First-principles data

| formula | space group | theory | calculated E_g [eV] | experimental value |
|---|---|---|---|---|
| BeGeN₂ | Pna2₁ | DFT-HSE06 | 5.10 | BeGeN2 (Pmc21): band gap 4.9 eV (powder, diffuse reflectance) |